DFT results

| compound | symmetry | system | method | remark | result | experiment |
|---|---|---|---|---|---|---|
| orthorhombic Ag3AuLa2 | Pmm2 | - | HSE | - | mean atomic volume 25 Å3/atom | - |
| tetragonal K3CsH4 | I4/mmm | at 3 GPa | DD-r2SCANH | - | theoretical direct gap E_g,dir 4.973 eV | - |
| tetragonal Pt4V | I4/m | - | AM05 | doubtful: it includes the strain energy of another functional's geometry | ΔH_f -0.4 eV atom⁻¹ | - |
| rhombohedral GaIn3P2Sb2 | R3m | - | HSE | - | mean atomic volume 29 Å3/atom | - |
| orthorhombic Pb2Cs2I3Cl2Br | Amm2 | - | BEEF-vdW | - | mean atomic volume 46 Å3/atom | - |
| monoclinic Zn3CdS3Te | Cm | ε_[100] = +1.5%, uniaxial | HSE | - | longest Te–X distance (X = first-shell neighbor) 2.720 Å; avg. transverse strain ε_T -0.461 % | - |
| RbScSnBr6 | P312 | - | GGA-PBEsol | - | G_H 3.73 GPa; VRH-averaged elastic modulus E 10.11 GPa; elastic constant C11 24.21 GPa; elastic constant C12 17.19 GPa; elastic constant C13 8.83 GPa | - |
| tetragonal Pd4Ru3CoSi4 | I-42m | - | HSE12s | - | theoretical VBM–CBM gap 0.0 eV | - |
| tetragonal Cs2SbOF5 | I4mm | same cell size and shape as Cs2BiOF5 | r²SCAN | - | mean nearest-neighbour distance 2.212 Å; average nearest-neighbor distance at the 6-coordinate Sb site 1.934 Å | - |
| hexagonal InY2RbS4 | P-6m2 | - | r²SCAN | doubtful | electron effective mass 1.49 mₑ | - |
| orthorhombic SiH3I | Pmn21 | at 1.5 GPa | r2SCAN+D3(BJ) | - | mean atomic volume 17 Å3/atom | SiH3I (P21/c) at ambient pressure: volume = 19.59 Å³/atom (diffraction) |
| tetragonal HfFe4Si3 | P4/mmm | - | MACE-MPA-0 (machine-learned potential) | without LO-TO splitting | highest-frequency Γ mode without LO–TO splitting 324 1/cm | - |